Simulation summary

chalcopyrite copper indium selenide (space group I-42d, tetragonal)
functional: PET-OMAD-S (machine-learned potential)
elastic stiffness constant C44: 29.88 GPa
ν (Hill average): 0.350
longitudinal sound speed in the polycrystalline material: 3.871 km/s
polycrystalline transverse sound velocity: 1.857 km/s
Debye characteristic temperature from elastic data: 215.2 K
measured: Poisson's ratio 0.35 (polycrystal, 295 K, from pulse-echo speeds of sound), longitudinal speed of sound 3.77 km/s (diamond-like, literature experiment), transverse speed of sound 1.982 km/s (polycrystal, 295 K, ultrasonic pulse-echo), Debye temperature 222 K (limit T to 0 K)

BAlN2 (space group P-4m2)
functional: PET-OMAD-S (machine-learned potential)
elastic stiffness constant C44: 192.3 GPa
ν (Hill average): 0.237
calculated Vickers hardness (empirical relation): 25.14 GPa
longitudinal sound speed in the polycrystalline material: 11.94 km/s
polycrystalline transverse sound velocity: 7.012 km/s
Debye characteristic temperature from elastic data: 1154 K

GaCaSiH (space group P3m1, trigonal)
functional: GGA-PBEsol
elastic stiffness constant C44: 41.13 GPa
ν (Hill average): 0.196
longitudinal sound speed in the polycrystalline material: 5.840 km/s
polycrystalline transverse sound velocity: 3.592 km/s
Debye characteristic temperature from elastic data: 464.1 K

SnGeSi4 (space group I-4m2, tetragonal)
functional: GFN1-xTB (tight binding)
elastic stiffness constant C44: 36.49 GPa
ν (Hill average): 0.320
calculated Vickers hardness (empirical relation): 4.861 GPa
longitudinal sound speed in the polycrystalline material: 5.862 km/s
polycrystalline transverse sound velocity: 3.018 km/s
Debye characteristic temperature from elastic data: 349.9 K

B2 cobalt monoaluminide (space group Pm-3m, cubic), at 9 GPa
functional: GGA-PBEsol
elastic stiffness constant C44: 175.3 GPa
ν (Hill average): 0.255
longitudinal sound speed in the polycrystalline material: 7.905 km/s
polycrystalline transverse sound velocity: 4.535 km/s
Debye characteristic temperature from elastic data: 679.1 K
measured: CoAl (Pm-3m) at ambient pressure: Debye temperature 630 K (calorimetric, adiabatic low-temperature calorimetry)

Pd5Ca (space group P6/mmm, hexagonal)
functional: PET-OMAD-S (machine-learned potential)
elastic stiffness constant C44: 58.68 GPa
ν (Hill average): 0.307
longitudinal sound speed in the polycrystalline material: 4.872 km/s
polycrystalline transverse sound velocity: 2.572 km/s
Debye characteristic temperature from elastic data: 329.8 K

AlGa2P2Sb (space group I-4m2, tetragonal)
functional: PET-OMAD-S (machine-learned potential)
elastic stiffness constant C44: 46.26 GPa
ν (Hill average): 0.276
calculated Vickers hardness (empirical relation): 5.377 GPa
longitudinal sound speed in the polycrystalline material: 5.200 km/s
polycrystalline transverse sound velocity: 2.891 km/s
Debye characteristic temperature from elastic data: 338.3 K

face-centered cubic elemental lithium
functional: DFT-LDA
elastic stiffness constant C44: 15.29 GPa
ν (Hill average): 0.308
measured: Li (bcc, Im-3m): Poisson's ratio 0.36 (polycrystal, derived from measured elastic moduli)

VHf3N4 (space group Pm-3m, cubic)
functional: GGA-PBEsol
remark: not the ground state
elastic stiffness constant C44: 130.3 GPa
maximum atom-resolved spin moment: 1.324 μ_B
ν (Hill average): 0.237
longitudinal sound speed in the polycrystalline material: 6.417 km/s
polycrystalline transverse sound velocity: 3.765 km/s
Debye characteristic temperature from elastic data: 560.5 K

copper tantalum sulfide (space group I-42m, tetragonal)
functional: PET-MAD-S 1.6 (machine-learned potential)
elastic stiffness constant C44: 26.13 GPa
ν (Hill average): 0.387
longitudinal sound speed in the polycrystalline material: 4.432 km/s
polycrystalline transverse sound velocity: 1.900 km/s
Debye characteristic temperature from elastic data: 241.1 K

Y2ScInN4 (space group R-3m)
functional: PET-OMat-S (machine-learned potential)
elastic stiffness constant C44: 83.32 GPa
ν (Hill average): 0.253
longitudinal sound speed in the polycrystalline material: 6.943 km/s
polycrystalline transverse sound velocity: 3.991 km/s
Debye characteristic temperature from elastic data: 554.5 K

rhombohedral Al4C3 (space group R-3m), at 5 GPa
functional: PET-OMAD-S (machine-learned potential)
elastic stiffness constant C44: 105.1 GPa
ν (Hill average): 0.248
longitudinal sound speed in the polycrystalline material: 10.28 km/s
polycrystalline transverse sound velocity: 5.950 km/s
Debye characteristic temperature from elastic data: 880.0 K

Sn2InPd2Au (space group P-3m1, trigonal)
functional: PET-MAD-S 1.6 (machine-learned potential)
elastic stiffness constant C44: 2.30 GPa
ν (Hill average): 0.445

Ag3Ti (space group P4/mmm, tetragonal)
functional: MACE-MPA-0 (machine-learned potential)
elastic stiffness constant C44: 44.72 GPa
ν (Hill average): 0.371
longitudinal sound speed in the polycrystalline material: 3.783 km/s
polycrystalline transverse sound velocity: 1.714 km/s
Debye characteristic temperature from elastic data: 220.6 K

HfTi2CN2 (space group I4/mmm, tetragonal)
functional: PET-OMat-S (machine-learned potential)
elastic stiffness constant C44: 149.3 GPa
ν (Hill average): 0.229
longitudinal sound speed in the polycrystalline material: 7.642 km/s
polycrystalline transverse sound velocity: 4.531 km/s
Debye characteristic temperature from elastic data: 678.3 K

chalcopyrite AlGaP2
functional: PET-OMAD-S (machine-learned potential)
elastic stiffness constant C44: 57.23 GPa
ν (Hill average): 0.270
calculated Vickers hardness (empirical relation): 6.607 GPa
longitudinal sound speed in the polycrystalline material: 6.543 km/s
polycrystalline transverse sound velocity: 3.672 km/s
Debye characteristic temperature from elastic data: 446.0 K